First-principles data

According to PET-OMat-S (machine-learned potential), hexagonal Ni3Co [P6_3/mmc, no. 194] ((0001) in-plane biaxial strain of +1.2%) has an average volume per atom of 11 Å³/atom.
At the HSE06 level, orthorhombic FeBi2O6 [Pnnm, no. 58] (at 20 gigapascals) shows a maximum site-projected spin moment of 0.998 μ_B.
According to LDA, tetragonal Sr3In2O5Se [P4/mmm, no. 123] has an electron band mass of 0.19 mₑ.
At the GGA-PBEsol level, tetragonal HfIr [P4/mmm, no. 123] shows a second-order elastic constant C13 of 195.4 GPa, a second-order elastic constant C33 of 342.6 GPa, a second-order elastic constant C44 of 72.05 GPa, a Poisson's ratio (Voigt–Reuss–Hill average) of 0.364, a polycrystalline longitudinal sound velocity of 4.170 km/s and a S-wave velocity of the polycrystalline material of 1.925 km/s.
According to r²SCAN, hexagonal Fe2Ni7 [P-62m, no. 189] ((10-10) in-plane biaxial strain of +2.4%) has a density of states within about 0.2 eV of the Fermi energy of 0.850 states/eV per atom, a spin polarization near the Fermi level of -66.65 %, a maximum site-projected spin moment of 3.014 μ_B, an energy difference ΔE with respect to the unstrained lattice of 12.58 meV atom⁻¹ and a ⟨σ∥⟩ (tension positive) of 7.368 GPa.
At the HSE06 level, GdNbO4 [I41/a] shows a theoretical bandgap of 5.5 eV. In the lab, GdNbO4 (C2/c) shows an optical gap of 4.93 eV (from a fit that allows for excitons, at an unstated temperature, by diffuse reflectance, on a powder).
At the r²SCAN level, orthorhombic Pd6AuCu2Sn3 [Pmmm, no. 47] ((010) in-plane biaxial strain of -0.75%) shows a distance from Cu to its farthest first-shell neighbor of 2.841 Å and a strain component in the direction normal to (010) of 1.086 %.
According to r²SCAN, rhombohedral Ba2Pd6GaAs [R-3m, no. 166] ([0001] axis strained uniaxially by -1.5%) (remark: doubtful: the average over energy may be far from the value at the Fermi level itself, and can even change the other way) has a density of states within about 0.2 eV of the Fermi energy of 0.279 states/eV per atom.
At the GGA-PBEsol level, monoclinic ZrTiN2 [P2/m, no. 10] shows an average volume per atom of 11 Å³/atom.
According to HSE06, triclinic Mg2CoAs2O8 [P-1, no. 2] has a theoretical bandgap of 4.1 eV.
At the EAM (force field) level, cubic Au [Fm-3m, no. 225] ([110] axis strained uniaxially by -2.4%) shows an energy difference ΔE with respect to the unstrained lattice of 2.697 meV atom⁻¹ and a uniaxial stress σ (positive in tension) of -2.224 GPa.
At the r²SCAN-L level, hexagonal Ta4SnC2As [P-6m2, no. 187] ((0001)-plane biaxial strain: +2.4%, cell clamped out of plane) shows a density of states within about 0.2 eV of the Fermi energy of 0.373 states/eV per atom.
At the HSE06 level, chalcopyrite CuAlTe2 ([001] axis strained uniaxially by -2.25%) shows a theoretical bandgap of 2.2 eV. In experiments on unstrained CuAlTe2 (I-42d), the band gap is 2.18 eV (single crystal, 80 K, absorption edge from transmission and reflection).
According to HSE06, hexagonal NbPd2Al [P6_3/mmc, no. 194] (in the HfPd2Al lattice) has a density of states within about 0.2 eV of the Fermi energy of 0.501 states/eV per atom.
At the LDA level, MgAl2O4 spinel [Fd-3m] shows a theoretical min. direct gap of 5.325 eV.
At the TM level, rhombohedral Ta4C3P [R-3m, no. 166] shows a density of states within about 0.2 eV of the Fermi energy of 0.377 states/eV per atom.
According to rev-vdW-DF2, rhombohedral Cu3TaS3Te [R3m, no. 160] ([1-100] axis strained uniaxially by -2%) (remark: doubtful) has an electron band mass of 1.12 mₑ.
According to PBEsol+D3(BJ), monoclinic HgBi2O4 [C2/m, no. 12] (remark: doubtful) has a hole effective mass (harmonic mean over directions) of 4.535 mₑ.
According to r²SCAN, orthorhombic CdZrF6 [Cmme, no. 67] (remark: doubtful: two programs disagree under PBEsol) has a theoretical bandgap of 5.8 eV.
According to GGA-PBEsol, monoclinic GeCu2O4 [C2/c, no. 15] ((110) in-plane biaxial strain of -1.5%) (remark: doubtful: it relaxed to a cell whose proportions differ from the given one's by over 8%) has a net magnetic moment μ of 0.0 μB/atom.
At the Hartree-Fock+SOC level, TaP [I41md] (-2% uniaxial strain along [001]) shows an energy difference ΔE with respect to the unstrained lattice of 6.328 meV atom⁻¹ and a uniaxial stress σ (positive in tension) of -6.205 GPa.
According to GGA-PBEsol, L12 VPd3 ((001) in-plane biaxial strain of +1%) has a net magnetic moment μ of 0.3 μB/atom.
According to PET-OMat-S (machine-learned potential), monoclinic Mo4CrW5Co2 [C2/m, no. 12] (in the Mo4Mn5CrCo2 lattice) has an arithmetic mean of the Voigt and Reuss shear moduli of 159.9 GPa, an aggregate Young's modulus Y (VRH) of 440.8 GPa, a Poisson's ratio (Voigt–Reuss–Hill average) of 0.379, a polycrystalline longitudinal sound velocity of 7.029 km/s, a S-wave velocity of the polycrystalline material of 3.107 km/s and a Debye temperature from elastic constants of 452.2 K.
At the PBEsol+D3(BJ) level, δ-AuSn [P63/mmc] (+1% biaxial strain in the (0001) plane) shows an average volume per atom of 22 Å³/atom. When unstrained AuSn (P63/mmc) is measured, the volume is 22.35 Å³/atom (diffraction).
At the HSE06 level, GaHfZr2N4 [P2/m] shows a ΔEf of -1.2 eV/atom.
At the SOGGA level, orthorhombic ScIn2YN4 [Pmm2, no. 25] shows a low-frequency dielectric constant of 12.
At the GGA-PBEsol level, tetragonal CrPt6Cu [P4/mmm, no. 123] (P4/mmm ordering, 33% unlike pairs) shows a ΔE relative to the Fm-3m configuration of -16.67 meV atom⁻¹.
At the LDA level, orthorhombic RhIrNi2Al4 [Pmm2, no. 25] shows a density of states within about 0.2 eV of the Fermi energy of 0.399 states/eV per atom.
According to r²SCAN, rhombohedral Mg2YSbO6 [R3, no. 146] has an electron band mass of 0.46 mₑ.
At the B3LYP level, cubic LiLaNiSi [F-43m, no. 216] (remark: doubtful: the cell is unstable against strain in DFT) shows a second-order elastic constant C11 of 140.8 GPa, a second-order elastic constant C12 of 46.69 GPa and a second-order elastic constant C44 of -58.94 GPa.
At the LDA level, tetragonal Fe4CoSb4 [I4/m, no. 87] shows a density of states within about 0.2 eV of the Fermi energy of 0.948 states/eV per atom, a spin polarization near the Fermi level of -40.37 % and a maximum site-projected spin moment of 2.246 μ_B.
At the mTASK level, Rb4BeAsP [R3m] shows a theoretical min. direct gap of 4.009 eV.